Ta3TiC2Sn2 (P3m1, no. 156)
functional: PET-OMAD-S (machine-learned potential)
cell volume per atom: 15.1 Å³ per atom

Ga2SeS2 (Imm2, no. 44)
functional: r²SCAN
cell volume per atom: 22.9 Å³ per atom

Na2ClBr (P4/mmm, no. 123)
functional: TPSS
cell volume per atom: 25.3 Å³ per atom

NaRbTeSe (P3m1)
functional: r²SCAN
cell volume per atom: 38.4 Å³ per atom

Ca4PBiO (I4mm, no. 107)
functional: PBEsol
cell volume per atom: 23.7 Å³ per atom

CGeSi6 (R3m, no. 160)
functional: AM05
cell volume per atom: 17.7 Å³ per atom

GeF3 (Fm-3m, no. 225)
functional: PET-MAD-S 1.6 (machine-learned potential)
cell volume per atom: 16.6 Å³ per atom

AuNa2KSe2 (Pnnm, no. 58)
functional: HSE06
cell volume per atom: 27.6 Å³ per atom

PbCaBa2Se4 (P2/m, no. 10)
functional: r2SCAN+rVV10
cell volume per atom: 31.6 Å³ per atom

Al2AsSb (R3m), +1% uniaxial strain along [11-20]
functional: PBEsol
cell volume per atom: 26.2 Å³ per atom

CuAgZnSiTe4 (I-4)
functional: PBEsol
cell volume per atom: 27.5 Å³ per atom

ScSbO4 (Cmmm, no. 65)
functional: PET-OMAD-S (machine-learned potential)
cell volume per atom: 11.9 Å³ per atom

Nb2Ba2O7 (C2/m, no. 12), 16 GPa
functional: SevenNet-l3i5 (machine-learned potential)
cell volume per atom: 14.0 Å³ per atom

Ta4AlW5 (P4/mmm), -0.5% biaxial strain in the (001) plane
functional: r²SCAN
cell volume per atom: 16.4 Å³ per atom

AlGa4BN6 (R3, no. 146), under uniaxial strain of -2% in the [0001] direction
functional: PBEsol
cell volume per atom: 10.0 Å³ per atom

beta-InSe (P6_3/mmc, no. 194), under uniaxial strain of -1% in the [11-20] direction
functional: r2SCAN+D3(BJ)
cell volume per atom: 29.5 Å³ per atom

TiTa2N (P4/nmm)
functional: SCAN
cell volume per atom: 13.9 Å³ per atom

Cd4MgSe5 (R3m, no. 160), +2.4% isotropic strain within the (0001) plane
functional: r2SCAN+D3(BJ)-ATM
cell volume per atom: 28.7 Å³ per atom

geikielite (MgTiO3) (R-3)
functional: PET-OMAD-S (machine-learned potential)
cell volume per atom: 10.2 Å³ per atom
measured: volume 10.25 Å³/atom (diffraction)

Li3Na5S4 (Pm, no. 6)
functional: r2SCAN+D3(BJ)-ATM
cell volume per atom: 18.4 Å³ per atom

BaRh3B2 (P6/mmm)
functional: r²SCAN
cell volume per atom: 14.1 Å³ per atom

In7As3Sb4 (R3m, no. 160)
functional: LDA
cell volume per atom: 31.3 Å³ per atom

δ-AlLiO2
functional: LDA
cell volume per atom: 7.7 Å³ per atom
measured: AlLiO2 (P41212): volume 10.52 Å³/atom (diffraction)

ZnSn3O4 (Amm2, no. 38)
functional: rVV10
cell volume per atom: 18.4 Å³ per atom

In4Al4NAs7 (R3m)
functional: r²SCAN
cell volume per atom: 23.8 Å³ per atom

NiPtNb2 (P4/mmm, no. 123)
functional: PET-OMat-S (machine-learned potential)
cell volume per atom: 15.5 Å³ per atom

YAt3 (Cmcm)
functional: rVV10
cell volume per atom: 40.1 Å³ per atom

zinc-blende GaSb
functional: PBEsol
cell volume per atom: 28.5 Å³ per atom

BiYO2I2 (P4mm, no. 99), +1% isotropic strain within the (001) plane
functional: MACE-MPA-0+D3(BJ) (machine-learned potential)
cell volume per atom: 24.3 Å³ per atom

Ti2FeCoAl8 (I4/mmm)
functional: HISS
cell volume per atom: 14.4 Å³ per atom

Cs2AuBr (R-3m)
functional: PBEsol
cell volume per atom: 45.8 Å³ per atom

RbK3CsF5 (Cm, no. 8)
functional: r²SCAN
cell volume per atom: 21.1 Å³ per atom